BaIrSi3 (I4mm), (110) surface | DFT-PBE | surface energy per unit area: 0.92 J/m^2
AlInO3 (P63/mmc), start: r²SCAN | G0W0 from r²SCAN | minimum direct G0W0 band gap (r2SCAN starting point): 5.17 eV | smallest vertical gap minus band gap by single-shot GW on r2SCAN orbitals: 0.42 eV
Ga4AlAs5 (I-4) | r²SCAN+rVV10 | formation enthalpy: -0.47 eV atom⁻¹
AlScO3 perovskite (Pnma) | DFT-PBEsol | ρ_calc: 4.30 g/cm³ [experiment: density = 4.28 g/cm³ (perovskite)]
TaSrAsS (P63mc) | DFT-HSE06 | calculated VBM–CBM gap: 0.31 eV
Fe2AlSi3 (P4/nmm), (001) surface | DFT-r2SCAN | meta-GGA (r2SCAN) adsorption energy for *H: -1.13 eV
BiCaLi (Pnma) | DFT-HSE06 | calculated VBM–CBM gap: 1.08 eV
HfO2: monoclinic HfO2 with 1 F, 3 O and 1 Si added, and 1 Hf removed, in charge state −1, structure ff3274 | Our DFT code (PBEsol) | total energy change from the initial state: -2.48 eV
RuGa (B2) at Ga richness 0.6 | VASP (PBEsol) | exposure percentage of the dominant crystal planes: 92.1 % | mean surface stress ⟨f⟩: -1.44 N/m
ordered BSe0.5S0.5 (P3m1) | rev-vdW-DF2 | exfoliation energy: 17.7 meV/Å²
PdS6Cl2 (R-3m), spin-restricted | vdW-DF3-opt2 | atomic volume: 28.1 Å³ per atom
VKO3 (Pbcm) | DD-r²SCANH | difference between the lowest direct and fundamental band gaps (E_dir − Eg) in DD-r2SCANH: 0.00 eV
Ga3AuBa (001) surface (I4mm) | DFT-r2SCAN | surface energy per unit area: 0.91 J/m^2
spinel In2CaS4, ion: Ca, by: vacancy | the learned potential PET-MAD (on structures that it relaxed and DFT didn't) | Ca vacancy migration barrier from a machine-learned potential: 0.71 eV | Ca vacancy migration barrier for 3D diffusion (machine-learning potential): 0.71 eV
InBa2N (P21/m) | r²SCAN+rVV10 | formation enthalpy: -0.61 eV atom⁻¹
threefold-coordinated F adjacent to Sn in 5 nm HfO2 on 3.4 nm SiO2 | DFT-HSE06 | E_bind: 0.0297 eV
monoclinic NaN3 (11-1) surface | r²SCAN+rVV10 | surface energy per unit area: 0.24 J/m^2
GaAs doped to 10^18.35 cm⁻³ with beryllium, grown at 500 °C in 10^−0.5 bar of hydrogen with the anion chemical potential a fraction 0.5 of the way from the anion-poor to the anion-rich limit, and subsequently annealed at 500 °C | Our DFT code (r²SCAN) (remark: an upper limit) | log10 of the compensating charge density in cm⁻³: 12
rock-salt LaSe (Fm-3m) | DFT-r2SCAN | atomic volume: 28.5 Å³ per atom [experiment: volume = 27.60 Å³/atom (diffraction)]
hBN with C on B(-1,-2) B(-2,-1) N(-1,-2) N(-1,-3) at (+1, +1)% strain | r²SCAN Berry phase and orbital centroids | excited-to-ground-state difference in static dipole moment (Δμ): 18.0 D
PbRh6As4 (P-6m2) | DFT-r2SCAN | ρ_calc: 10.78 g/cm³ | E_hull (compound itself excluded from the hull): 47 meV/atom | cohesion energy: 4.71 eV atom⁻¹ | N(EF): 0.55 per eV per atom
ErKTe2 (R-3m) | DFT-HSE06 (remark: 4f levels left out) | calculated VBM–CBM gap: 1.95 eV
Si: the Si(001) surface with 1 B, 1 Cl and 2 Si added, structure f07881 | Our DFT code (PBEsol) | total energy change from the initial state: -0.65 eV
LuCs3As2 (Ibam) | DFT-r2SCAN | magnetic moment per atom: 0.00 μB per atom
Mo3Sc2Ge4 (Pnma) | DFT-r2SCAN | atomic volume: 16.5 Å³ per atom
SV⁰ in 3C-SiC at (−1, 0, +1)% strain | VASP (PBE) | axial ZFS parameter: 1670 MHz | rhombic ZFS parameter: 27.0 MHz
NC-Si-Si-F surface dimer (ε = +1.5%) | DFT-PBE | E_strain + E_steric: 0.35 eV per dimer | ionization potential (IP): 7.57 eV
VO(PO4) (P4/n) | r²SCAN+rVV10 | calculated VBM–CBM gap: 2.33 eV
1e15 cm⁻³ doped In4AsP3 of thickness 0.8 µm | DFT-PBEsol | mixing enthalpy ΔH_mix relative to the binaries: 4.5 meV/atom
CuGaSe2, doped with 10^18.6 cm⁻³ Na, grown at 915 °C with anion share 1 and copper share 1 | VASP (PBEsol) | log10 hole carrier concentration (cm-3): 21.05 | log10 of the compensating charge density in cm⁻³: 19.86 | dopant supersaturation: -0.357 eV
⅔ H + ⅓ CN on diamond (111) at −2.5% strain | Our DFT code (LDA) (remark: counted from the hydrogen-terminated face) | surface stress change: -0.869 N/m
matlockite (PbClF) (P4/nmm), (001) facet | HSE06, with the vacuum from r²SCAN+rVV10 | HSE06-calculated ionization energy (IE): 8.13 eV | hybrid-functional (HSE06) electron affinity at the most stable facet: 3.58 eV